Benchmark for C5H9Br3O2 (P21/m)

### Volume
| source | value | notes |
|---|---|---|
| r2SCAN+rVV10 | 11.52 Å³/atom | calculated |
| experiment | 12.21 Å³/atom | 160 K, diffraction |
| experiment | 12.51 Å³/atom | 240 K, diffraction |
| experiment | 12.35 Å³/atom | 200 K, diffraction |